DFT results

* Ca₃MgZn₂N₂As₂ (space group Pm): HSE06 calculated smallest direct gap 1.184 eV, median energy of the optical transitions 4.833 eV
* ordered K₀.₅Li₀.₅NbO₃ (space group R3): AK13 calculated smallest direct gap 4.353 eV
* Al4PBiSb2 (space group I-42m): DD-r2SCANH calculated smallest direct gap 1.297 eV
* SrCd₂P₂ (space group P-3m1): HSE06 calculated smallest direct gap 1.517 eV [experiment: band gap = 1.29 eV (a direct gap, at 298 K, by photoluminescence, on a powder)]
* ordered Pt₂AgSe₁.₅S₁.₅ (space group P3m1): HSE06 calculated smallest direct gap 0.980 eV
* Cu₄HF₃ (space group Pm-3m): PBEsol (remark: doubtful: the gap is so narrow that the bands may be crossed or inverted) calculated smallest direct gap 0.141 eV
* RbIBr₂ (space group R-3m), uniaxially strained by +2.4% along [0001], zero transverse strain: HSE06 calculated smallest direct gap 3.191 eV, energy relative to the unstrained cell 1.453 meV/atom, uniaxial stress, positive in tension 0.354 GPa
* AuCN (space group R3m): TASK calculated smallest direct gap 4.158 eV
* Ba₂ZnBi₂ (space group Ibam), uniaxially strained by +2.4% along [010], zero transverse strain: r2SCAN calculated smallest direct gap 0.629 eV
* CuC₂N₃ (space group Pnma): PBEsol calculated smallest direct gap 2.659 eV
* ordered Sn₀.₅Ge₀.₅S₀.₅Se₁.₅ (space group P2₁/m): r2SCAN+D3(BJ) calculated smallest direct gap 0.582 eV
* AgNCO (space group Cmcm), at a pressure of 8 GPa: PBEsol+D3 calculated smallest direct gap 1.757 eV